Computed values

CrIn2F4 [I4/mmm, no. 139] was studied in DFT (r2SCAN), where its Curie Weiss temperature equals 345 K. PtRhV [C2/m, no. 12] was studied in DFT (r2SCAN), where its Curie Weiss temperature equals -26 K. GaFe2YSr2O7 [Cc, no. 9] was studied in DFT (r2SCAN), where its Curie Weiss temperature equals -220 K. MgSc2La [Immm, no. 71] was studied in DFT (r2SCAN), where its Curie Weiss temperature equals -15 K. MnTaP [Pnma, no. 62] was studied in DFT (r2SCAN), where its Curie Weiss temperature equals 168 K and its slowest magnon speed equals 24 km/s. SrEuAg2Te2F2 [P4mm] was studied in r²SCAN+U, where its Curie Weiss temperature equals -4.3 K. Within DFT (r2SCAN), IrRh2O6 [P42/mnm, no. 136] is found to have a Curie Weiss temperature of 12 K. AlVRh2 [I4/mmm, no. 139] was studied in DFT (r2SCAN), where its Curie Weiss temperature equals 69 K. Ga6Ti5Sc [C2/m, no. 12] was studied in DFT (r2SCAN), where its Curie Weiss temperature equals 144 K. Within DFT (r2SCAN), NiIrO4 [Cmmm] is found to have a Curie Weiss temperature of 82 K and a slowest magnon speed of 18 km/s. Within DFT (r2SCAN), V2CS [R-3m] (remark: The state that began with all its spins parallel has lost its moments, and lies 20 meV per spin above this order in r2SCAN, which is far less than parallel spins do in the model. So its spins don't follow the model, and none of these values can be relied on) is found to have a Curie Weiss temperature of -120 K and a fastest magnon speed of 76 km/s. hexagonal CoSrO3 was studied in r²SCAN+U, where its Curie Weiss temperature equals 172 K. Within DFT (r2SCAN), PtFeBa2O6 [R-3m, no. 166] is found to have a Curie Weiss temperature of 269 K. LaMg2Co [Cmcm] was studied in DFT (r2SCAN), where its Curie Weiss temperature equals 269 K. ZnEuAsF [P4/nmm, no. 129] was studied in r²SCAN+U, where its Curie Weiss temperature equals -1.9 K. EuIrAl4Si2 [P4/mmm] was studied in r²SCAN+U, where its Curie Weiss temperature equals -8.0 K. Measurements on EuIrAl4Si2 (P4/mmm) find a Curie-Weiss temperature of 3 K (for Eu, in the basal plane, from the magnetic susceptibility, on a single crystal). Within DFT (r2SCAN), La2Mn2C2N [C2/m] is found to have a Curie Weiss temperature of -239 K. Eu2GeI6 [P-31m, no. 162] was studied in r²SCAN+U, where its Curie Weiss temperature equals 4.2 K. ZnEuBaTe3 [Cmcm, no. 63] was studied in r²SCAN+U, where its Curie Weiss temperature equals -2.3 K. MnAlGe [Cm] was studied in DFT (r2SCAN), where its Curie Weiss temperature equals -433 K. Within DFT (r2SCAN), MnWSc [Imma, no. 74] is found to have a Curie Weiss temperature of -500 K. Within DFT (r2SCAN), RhMn3Sc2 [P63/mmc, no. 194] is found to have a Curie Weiss temperature of -911 K. Hf2FeP [P21/m] was studied in DFT (r2SCAN), where its Curie Weiss temperature equals 214 K. Within r²SCAN+U, monoclinic EuI2 is found to have a Curie Weiss temperature of 0.63 K. Experiment gives it a Curie-Weiss temperature of 5 K (monoclinic).